DFT-r2SCAN gives cubic Ge₂ClF₃ (space group P2₁3) a ρ of 3.67 g cm⁻³, a ΔE vs. competing phases of 36 meV/atom and an E_coh of 3.78 eV atom⁻¹.
r2SCAN+U predicts that monoclinic NiFe₂SiO₆ (space group P2₁/c) has a calculated direct band gap of 2.56 eV.
DFT-r2SCAN predicts that the (120) surface of Ba2Mn2O5 (space group Ama2) has a valence band maximum below the vacuum level of 3.35 eV.
r2SCAN+rVV10 gives triclinic GeMoSe₅ (space group P1̄) a ρ of 5.06 g cm⁻³, a ΔE vs. competing phases of 24 meV/atom and an E_coh of 3.80 eV atom⁻¹.
r2SCAN+D4 gives orthorhombic bismuth antimonide (space group Pmma) an E_form of 0.01 eV atom⁻¹.
DFT-r2SCAN predicts that triclinic Na₄WSe₄S (space group P1̄) (without spin polarization) has a calculated direct band gap of 1.26 eV.
DD-r2SCANH with spin-orbit coupling predicts that orthorhombic trilead tetraoxide (space group Pbam) has a minimum direct energy gap less the fundamental gap with the dielectric-dependent hybrid DD-r²SCANH of 0.00 eV.
DFT-r2SCAN predicts that triclinic CuZr₂MoN₄ (space group P1) has a magnetization M of 0.00 μB/atom.
revTPSS predicts that rhombohedral ScNbFe₃Ni (space group R3m) has a ρ of 7.76 g cm⁻³ and a N(EF) of 0.86 per eV per atom.
r2SCAN+U gives triclinic Ag₃NiNbO₅ (space group P1) a ρ of 6.89 g cm⁻³ and a ΔE vs. competing phases of 27 meV/atom.
r2SCAN+rVV10 gives monoclinic NiPtS₂ (space group C2/m) a magnetization M of 0.00 μB/atom.
DFT-r2SCAN predicts that monoclinic Mg₅ZnTi₄V₂N₁₂ (space group C2/m) has a G-modulus of 144 GPa and an elastic modulus of 345 GPa.
r2SCAN+U+rVV10 predicts that CuSeO4 (space group Pnma) has a calculated VBM–CBM gap of 2.29 eV.
DFT-r2SCAN predicts that orthorhombic FeNi(111) (space group Pmma) has an E_vac − EF of 4.67 eV.
G₀W₀@r2SCAN gives orthorhombic InGaS₃ (space group Cmc2₁) (gap: G0W0, wavelength: 589, thickness: 500) a calculated Eg (G0W0, target gap for shifting the spectrum) of 3.02 eV. Experiment gives InGaS3 (P61) a band gap of 2.73 eV (imaging spectroscopic ellipsometry).
r2SCAN+rVV10 gives monoclinic RbN (space group C2/m) a max. atomic moment of 0.13 Bohr magnetons, a Js of 0.00 T, a magnitude of the spin polarisation P at the Fermi energy of 0.00 % and an E(lowest non-FM order) − E(FM) of -10 meV per magnetic atom.
r2SCAN+DMFT on the frontier bands at 600 K gives Ba4Mo2TcO12 (space group R-3m) (bands: r2scan, kelvin: 600) an instantaneous local magnetic moment along one axis from DMFT on the frontier bands of 2.98 Bohr magnetons.
DFT-r2SCAN gives orthorhombic WNiB (space group Pnma) a magnetization M of 0.00 μB/atom.
r2SCAN+rVV10 predicts that tetragonal MgZnGe₂As₄ (space group I4̄) has a ρ of 4.75 g cm⁻³, a ΔE vs. competing phases of 19 meV/atom and an E_coh of 3.25 eV atom⁻¹.
PBEsol+DMFT at 600 K with a fixed double counting gives cubic LaMn₄Sb₁₂ (space group Im3̄) (double counting: fixed, kelvin: 600) a spectral weight on magnetic ions normalised to the total at the poorer edge of the DMFT energy gap, assigned 0 if there is no gap or a broad band sets it of 0.00 %.
DFT-r2SCAN gives hexagonal hafnium(III) nitride(101̄0) (space group P6₃/mmc) a surface energy σ of 2.15 J/m^2.
DFT-r2SCAN gives rhombohedral Y₂Mn₃Al(0001) (space group R3̄m) a surface energy σ of 1.45 J/m^2.
DFT-r2SCAN gives tetragonal Mg₂MnH₇ (space group P4₂nm) a ρ of 2.52 g cm⁻³, a ΔE vs. competing phases of -5 meV/atom and an E_coh of 2.52 eV atom⁻¹.
DFT-r2SCAN predicts that tetragonal Th₃Zr₂Sb₂S (space group P4/mmm) has a volume per atom of 26.6 Å^3/atom.